Simulation summary

Crystal & Symmetry & System & Theory & Remark & Result & measured \\
\hline
SrLaNiO$_4$ & Cmcm & - & DFT-PBE & - & enthalpy of formation -2.32 eV per atom & - \\
Ta$_3$VO$_{10}$ & Pm & P = 20 GPa & GLLB-SC & - & directionally averaged hole effective mass (harmonic mean) 2.396 m_0 & - \\
Ga$_2$AlN$_2$As & P3m1 & +1.2% uniaxial deformation along [11-20] & MACE-MPA-0 (machine-learned potential) & - & mean atomic volume 14.5 A^3/atom & - \\
CrSnTe$_3$ & R-3 & - & DFT (LDA) & - & largest atomic spin magnetic moment 2.807 μ_B & - \\
HfGeSi$_4$N$_8$ & Pm & - & DFT (r2SCAN) & - & directionally averaged hole effective mass (harmonic mean) 1.201 m_0 & - \\
W$_5$Mo$_2$N$_7$ & P-6m2 & +4.5% [0001]/[11-20] shear strain & DFT-PBEsol & - & DOS within ~0.4 eV of E$_F$ 0.522 states/eV per atom; energy difference ΔE with respect to the unstrained lattice 6.965 meV/atom; shearing stress (τ) 4.588 GPa & - \\
Ag2CuSn & Pmm2 & - & DFT-PBEsol & - & cell parameter a 4.616 Å; length of lattice vector b 5.856 Å; unit-cell edge length c 4.977 Å; mass density 9.826 g/cm³; avg. NN distance r$_{NN}$ 2.819 Å; distance from copper to the closest atom in its first coordination shell 2.821 Å & - \\
ordered W$_{0.75}$Mo$_{0.25}$S$_2$ & Imm2 & -2% biaxial strain parallel to (010) & GFN1-xTB (tight binding) & - & energy difference ΔE with respect to the unstrained lattice 10.02 meV/atom; direction-averaged in-plane stress σ$_{ip}$ (positive for tension) -4.825 GPa & - \\
ordered In$_{0.5}$Ga$_{0.5}$P & P3m1 & - & DFT-PBEsol & - & mean atomic volume 23.1 A^3/atom & - \\
MgCd$_2$ZnSe$_4$ & I-4 & - & DFT-PBE & - & CBM effective mass 0.11 m_0 & - \\
ordered Ge$_{0.75}$Si$_{0.25}$O$_2$ & P2 & -1% biaxial strain parallel to (001) & DFT (r2SCAN) & doubtful & directionally averaged hole effective mass (harmonic mean) 1.022 m_0 & - \\
3C-carborundum & - & +1.2% uniaxial deformation along [001] & RPBE & - & energy difference ΔE with respect to the unstrained lattice 1.484 meV/atom; uniaxial tensile stress (negative in compression) 3.865 GPa & - \\
zinc germanium dinitride & P3m1 & - & DFT (LDA) & - & mean atomic volume 11.2 A^3/atom & ZnGeN2 (Pna21): volume 11.40 Å³/atom (diffraction) \\
monoclinic silver(I) carbonate & - & - & DFT-PBEsol & - & mean atomic volume 12.3 A^3/atom & volume 12.57 Å³/atom (diffraction) \\
PdAg$_3$ & Cmmm & - & DFT-PBE & doubtful & average electron speed at the Fermi level 8.754 10⁵ m/s & - \\
BC8 elemental silicon & - & - & DFT-PBE & - & mean atomic volume 18.4 A^3/atom & volume 18.26 Å³/atom (diffraction) \\
ordered ZnS$_{0.5}$Se$_{0.5}$ & P-6m2 & P = 4 GPa & DFT-PBEsol & - & cell parameter a 3.607 Å; unit-cell edge length c 5.892 Å; mass density 6.046 g/cm³; avg. NN distance r$_{NN}$ 2.535 Å; ⟨d⟩ from the Zn site to its 7 NNs 2.591 Å & - \\
Hf$_2$ZrNb$_2$N$_5$ & Immm & +2.25% biaxial (001) strain at constant perpendicular cell length & DFT-PBEsol & - & avg. NN distance r$_{NN}$ 2.242 Å; distance from nitrogen to the closest atom in its first coordination shell 2.217 Å; distance from N to its farthest first-shell neighbor 2.277 Å & - \\
Mg$_3$CdZn$_2$O$_6$ & P3m1 & -1% biaxial strain parallel to (0001) & DFT-PBE & - & perpendicular strain ε$_⊥$ along the (0001) normal 0.953 % & - \\
Co2Ni3Si10 & I4/mmm & -1.5% biaxial strain in the (001) plane & GFN1-xTB (tight binding) & - & mean atomic volume 14.4 A^3/atom & - \\
MgCdZn2O4 & Amm2 & +1.5% uniaxial strain along [010], other dimensions held & PBE+D4 & - & CBM effective mass 0.17 m_0 & - \\
platinum monosulfide & P4$_2$/mmc & - & DFT-PBE & - & mean atomic volume 19.0 A^3/atom & volume 18.36 Å³/atom (diffraction) \\
HfMnO$_2$S$_2$ & Cmmm & P = 16 GPa & DFT-PBEsol & - & DOS within ~0.2 eV of E$_F$ 0.162 states/eV per atom; near-E$_F$ spin polarization 26.50 %; largest atomic spin magnetic moment 2.538 μ_B & - \\
GaBP$_2$ & R3m & - & PBE+D3(BJ) & - & directionally averaged hole effective mass (harmonic mean) 0.263 m_0 & - \\
B3 zinc(II) oxide & - & -0.5% biaxial strain parallel to (111) & LDA+U & - & lowest ω$_{opt}$(Γ) (< 0 if imaginary) 429.3 cm-1 & - \\
PdPt$_3$Ge$_2$Si$_2$ & Pm & - & LAK & doubtful: it includes the strain energy of another functional's geometry & enthalpy of formation -0.44 eV per atom & - \\
HfZrNbN$_3$ & Imm2 & - & DFT-PBEsol & - & enthalpy of formation -1.74 eV per atom & - \\
ordered MoSe$_{1.5}$Te$_{0.5}$ & P3m1 & - & HSE06@PBE & - & theoretical direct gap E$_g$,dir 1.605 eV & MoSe1.5Te0.5 (alloy, P63/mmc): optical gap 1.42 eV (1 layer, photoluminescence peak) \\
Mg$_3$CuCl$_8$ & - & two-dimensional (2D) nanosheet, -0.8% in-plane biaxial strain & SevenNet-l3i5 (machine-learned potential) & - & energy difference ΔE with respect to the unstrained lattice 0.706 meV/atom; mean normal membrane stress (tension positive) -0.378 N/m & - \\
rhombohedral K4BiAsCl12 & R-3m & - & DFT-PBEsol & - & mean atomic volume 27.8 A^3/atom & - \\
ordered Mg$_{0.5}$Zn$_{0.5}$Cl$_2$ & - & two-dimensional (2D) nanosheet & DFT-PBE & - & ionization potential 7.82 eV & - \\
Ta2Nb3N5 & R-3m & at 20 GPa & WC & - & theoretical band gap 0.00 eV & - \\